DFT results

Crystal & Space group & Case & Method & Remark & Theoretical bandgap [eV] & experimental value \\
\hline
layered hexagonal AlN & - & - & WC & - & 3.4 & AlN (hexagonal, P63mc): band gap 6.28 eV (0 K) \\
Y3TlZnP4 & P-43m & - & PBE & - & 1.1 & - \\
ordered InSe0.5S0.5 & Cm & - & HSE06@PBE & - & 1.3 & - \\
ordered Sn0.1Ge0.1Si0.8 & R3m & +1.5% isotropic strain within the (0001) plane & HSE06 & - & 0.7 & - \\
Tl2BiAsSnS6 & P3 & - & PBE0@PBE & - & 2.0 & - \\
2H-CuGaO2 & - & - & GW (G0W0 from PBEsol) & - & 1.9 & CuGaO2 (phase not stated): optical gap 3.6 eV (direct absorption edge, at F and L points) \\
Mo3ReS8 & P-6m2 & under 1.5 GPa pressure & rev-vdW-DF2 & - & 0.0 & - \\
Sr2H2ClBr & P4mm & -0.8% axial strain in the [100] direction & HSE06@PBE & - & 5.1 & - \\
SrAl2HfO6 & R32 & at 1.5 GPa & HSE06@PBE & - & 5.7 & - \\
Rb2Te & Fm-3m & on the lattice of K2Te & HSE06 & - & 3.1 & unstrained Rb2Te (phase not stated): band gap 3.3 eV \\
MgAl2SnO6 & P-3m1 & -3% biaxial (0001) strain at constant perpendicular cell length & HSE06 & - & 1.6 & - \\
PbSnHfTiO6 & F-43m & - & SCAN & - & 2.5 & - \\
Cs3Sb & Fm-3m & under 2 GPa pressure & PBE & - & 0.8 & Cs3Sb (cubic, approximately NaTl type): band gap 1.6 eV (p-type) \\
tetragonal BaTiO3 & P4mm & +0.75% biaxial strain in the (100) plane & PBE+U & - & 2.2 & unstrained BaTiO3 (P4mm): band gap 3.4 eV \\
GeSi2N4 & Imma & shear strain of +3.38% between the [010] and [001] directions & HSE06@PBE & - & 3.1 & - \\
ordered W0.5Mo0.5Se1.75Te0.25 & P3m1 & -4.5% isotropic strain within the (0001) plane & HSE06@PBE & - & 0.8 & - \\
SnSi2O6 & C2 & - & PBEsol & - & 3.3 & - \\
B1 PbS & - & - & GW (G0W0 from PBE) & - & 0.8 & band gap 0.42 eV (NaCl type, 300 K, direct) \\
ordered In0.25Ga0.75P0.25As0.75 & Pmm2 & +1.5% axial strain in the [010] direction & HSE03 & - & 0.8 & - \\
ordered BaZr0.5Ti0.5O3 & P4/mmm & +1% axial strain in the [001] direction & r2SCAN & - & 2.7 & unstrained BaZr0.5Ti0.5O3 (alloy, Pm-3m): band gap 3.3 eV (diffuse reflectance) \\
HfCoNiSi2 & I-4m2 & - & revTPSS & - & 0.0 & - \\
BiVO4 & P-1 & at 5 GPa & r²SCAN+rVV10+SOC & - & 1.9 & - \\
PbSnSe2 & Pmm2 & - & PBE0 & doubtful & 1.0 & - \\
Ta2W & Fmmm & +0.75% axial strain in the [100] direction & r²SCAN+rVV10 & - & 0.0 & - \\